Simulation summary

- GeRhS (P21/c): SCAN atomic volume 16 Å³ per atom
- AgCu3In5 (I-4m2), applied [001]–[100] shear of +3%: DFT (PBEsol) density of states within about 0.2 eV of the Fermi energy 0.317 states/eV per atom, E_strain 1.482 meV/atom, τ 0.776 GPa
- Ir6NiRh4Ru (P-1): PET-OMat-S (machine-learned potential) VRH shear modulus G 169.7 GPa, Young's modulus (Voigt–Reuss–Hill average) 425.7 GPa, isotropic Poisson ratio (VRH) 0.254, aggregate compressional wave velocity VP 5.503 km/s, isotropic aggregate VS 3.159 km/s, Debye temperature derived from elastic moduli 433.1 K
- Cd3PbTe4 (R3m), at the lattice parameters of PbZn3Te4: DFT (r2SCAN) directionally averaged hole effective mass (harmonic mean) 0.430 m0
- Al2Co2RhRuTi2 (P-4m2): PBEsol+SOC theoretical band gap Eg 0.0 eV
- Bi2SnSr2 (Immm): hybrid DFT (HSE06) (remark: doubtful: it includes the strain energy of another functional's geometry) formation energy from the elements -0.7 eV/atom
- AgCdCuS4Si (I-4): BLYP (remark: doubtful) directionally averaged hole effective mass (harmonic mean) 0.488 m0
- Cu2RhCo4Ni (P4/mmm): DFT (PBEsol) (remark: doubtful) magnetocrystalline anisotropy K per atom (K > 0 for an easy axis) 0.049 meV/atom, uniaxial magnetocrystalline anisotropy constant Ku (positive for easy axis) 0.707 MJ/m³
- BiAs7S12 (Pm), on the lattice of BiAs7Se12: r2SCAN+D3(BJ) average distance from each atom to its closest neighbor 2.318 angstrom, average first-shell bond length around the S site 2.499 angstrom
- CdSeSnTe (P4/mmm), under an applied pressure of 1 GPa: OFR2 atomic volume 26 Å³ per atom
- Sn2SSe, sheet: DFT (PBEsol) formation energy from the elements -0.4 eV/atom
- Al4LuNb2 (I4/mmm), ε_biax = +3% in the (001) plane: DFT (PBEsol) density of states within about 0.2 eV of the Fermi energy 0.561 states/eV per atom, E_strain 22.75 meV/atom, mean biaxial stress (tension positive) 6.203 GPa
- AsLuOV (Pmma): DFT (r2SCAN) formation energy from the elements -1.9 eV/atom
- B3 BeS, (001)-plane biaxial strain: +2%, cell clamped out of plane: PBEsol+D3(BJ) CBM effective mass 0.37 m0
- AlCoPtTi (Pmma), under uniaxial strain of +0.75% in the [010] direction: SevenNet-0 (machine-learned potential) atomic volume 14 Å³ per atom
- NpGa6 (P4/mmm): DFT (PBEsol) mass density 5.447 g cm⁻³, average distance from each atom to its closest neighbor 2.562 angstrom, lattice parameter a 5.846 angstrom, lattice constant c 5.847 angstrom, mean Ga-site bond distance (CN = 5) 2.475 angstrom
- La2PdCuO6 (R-3), +1% biaxial strain in the (0001) plane: DFT (r2SCAN) atomic volume 12 Å³ per atom
- ordered Mo0.5W0.5Ir2In (P4/mmm): hybrid DFT (HSE06) density of states within about 0.2 eV of the Fermi energy 0.337 states/eV per atom
- CoCuIrW (F-43m): DFT-LDA (remark: doubtful) density of states within about 0.2 eV of the Fermi energy 0.781 states/eV per atom, largest on-site spin moment 0.710 Bohr magnetons
- phenanthrene (C14H10), under an applied pressure of 3 GPa: rVV10 (remark: doubtful: the cell isn't fully relaxed; without LO-TO splitting) highest optical phonon frequency at Γ 3167 cm⁻¹ [lab value: C14H10 (P21) at ambient pressure: highest zone-centre phonon = 3088 cm⁻¹ (295 K, Raman scattering)]
- Cu4FeHf (F-43m): mBEEF formation energy from the elements 0.0 eV/atom
- PdPtSb4 (P4/mmm): TM theoretical band gap Eg 0.0 eV
- cubic KNbO3: hybrid DFT (HSE06) atomic volume 13 Å³ per atom [lab value: KNbO3 (P4mm): volume = 12.98 Å³/atom (diffraction)]
- Al5MnOs6 (Cmmm): MACE-MPA-0 (machine-learned potential) softest optical mode frequency at q = 0 (negative if unstable) 80.47 cm⁻¹